Task: estimate the SevenNet-l3i5 (machine-learned potential) result for β-PbO2 (-3% [001] uniaxial strain, lateral dimensions fixed).
Answer: strain energy 10.27 meV per atom and σ (uniaxial, tension positive) -7.748 GPa

Task: estimate the DFT-LDA result for h-BN (P6_3/mmc) (-1.5% isotropic strain within the (0001) plane).
Answer: computed band gap 3.6 eV
Measurements on unstrained BN (hexagonal, P63/mmc) find a band gap of 6.4 eV (approximate).

Task: estimate the DFT (PBEsol) result for LuNi5 (P6/mmm).
Answer: average volume per atom 13 Å³/atom
In experiments on it, the volume is 13.39 Å³/atom (diffraction).

Q: What does SCC-DFTB (tight binding) give for fcc Ag (at 6 GPa)?
A: The average volume per atom is 18 Å³/atom.
In experiments on Ag (Fm-3m) at ambient pressure, the volume is 16.87 Å³/atom (diffraction).

Q: What does SevenNet-0 (machine-learned potential) give for γ′-Ni3Ga?
A: The average volume per atom is 11 Å³/atom.

Q: What does DFT (PBEsol) give for Mo4GaSe8 (F-43m) (-0.8% biaxial strain in the (001) plane)?
A: The strain energy is 1.375 meV per atom and the mean in-plane stress σ∥ (positive = tensile) is -1.284 GPa.

Q: What does DFT (PBE) give for WHfCAl (R3m)?
A: The lowest zone-center optical phonon frequency (negative if imaginary) is 122.2 cm^-1.

Q: What does DFT (PBE) give for Mg2Ag3In3 (P-6m2)?
A: The average volume per atom is 21 Å³/atom.

Q: What does r2SCAN meta-GGA give for Cd2Zn2Se3Te (Cm) (-4.5% isotropic strain within the (001) plane) (remark: doubtful)?
A: The strain energy is 27.11 meV per atom.

Q: What does DFT (PBE) give for LuSbO4 (P21212)?
A: The ΔEf is -2.3 eV/atom.

Q: What does DFT-LDA give for TaNbC2 (R-3m) (-1% biaxial strain in the (0001) plane)?
A: The out-of-plane strain ε⊥ for the (0001) orientation is 0.764 %.

Task: estimate the MACE-MPA-0 (machine-learned potential) result for SrCaRu2O6 (I-42m) (-2.4% isotropic strain within the (001) plane).
Answer: average volume per atom 12 Å³/atom